First-principles data

When N$_{4}$O$_{3}$Si$_{3}$Y$_{2}$ melilite is calculated with GGA-PBE, the C$_{33}$ is 268.4 GPa, the C$_{44}$ is 74.70 GPa, the polycrystalline Poisson's ratio ν (Hill average) is 0.255, the longitudinal wave velocity of the polycrystalline aggregate is 8.094 km/s, the v$_{t}$ (polycrystal) is 4.641 km/s and the Debye temperature from elastic wave velocities is 670.1 K.

When Ba2TiSnO6 [Fm-3m] is calculated with MACE-MPA-0 (machine-learned potential), the volume per atom is 13.8 A^3/atom.

When Hf3Nb2N5 [R-3m] is calculated with LDA (VWN), the DOS within ~0.2 eV of E$_{F}$ is 0.347 states/eV per atom.

We ran GGA-PBE on BaO$_{6}$Sc$_{2}$Ti [Imm2] and found that its effective mass of electrons is 3.45 m0.

We ran CHGNet 0.3.0 (machine-learned potential) on Cd$_{4}$ClIP$_{6}$ [C2] (ε$_{biax}$ = +1.6% in the (010) plane) and found that its total energy per atom referenced to zero strain is 1.055 meV/atom and its mean in-plane stress (negative in compression) is 0.433 GPa.

We ran HSE03 on Ba$_{2}$FeNbO$_{6}$ [P4/mmm] (ferromagnetic (100) planes stacked antiferromagnetically) and found that its total magnetic moment per atom is 0.00 μB per atom.

Measurements on HfGeO4 (I41/a) find a volume of 10.34 Å³/atom (diffraction). We ran GGA-PBE on HfGeO4 [I-4m2] and found that its volume per atom is 12.6 A^3/atom.

We ran LAK on CaHF [F-43m] and found that its volume per atom is 13.5 A^3/atom.

When PbSi7C8 [R3m] is calculated with GFN1-xTB (tight binding), the calculated E$_{g}$^dir is 2.370 eV.

We ran Stillinger-Weber (force field) on HgS$_{3}$SeZn$_{3}$ [P3m1] (uniaxial strain ε = +1% along [1-100]) and found that its total energy per atom referenced to zero strain is 0.572 meV/atom and its axial stress under uniaxial loading (tensile positive) is 0.843 GPa.

When alpha-LiH2N [I-4] is calculated with GGA-PBEsol, the total (electronic + ionic) dielectric constant is 6.5.

We ran GW (G₀W₀@PBE) on Ru4GeSi3 [R3] (remark: doubtful: the step to a band edge, which was taken from another method's bands, may not hold here) and found that its calculated band gap E$_{g}$ is 0.35 eV.

When As$_{4}$Sr$_{3}$ [Fdd2] is calculated with HSE06@PBE, the calculated E$_{g}$^dir is 1.395 eV.

When ZrTiV2Si4 [Pmmm] is calculated with r²SCAN, the DOS within ~0.2 eV of E$_{F}$ is 0.505 states/eV per atom.

We ran SevenNet-0 (machine-learned potential) on HfO$_{8}$TaZr$_{2}$ [P-4m2] (remark: without LO-TO splitting) and found that its highest-frequency Γ mode without LO–TO splitting is 580 cm^-1.

When Bi$_{2}$FeLaO$_{6}$ [R3] (P = 15 GPa) is calculated with PBE0, the largest on-site spin moment is 4.166 μ_B.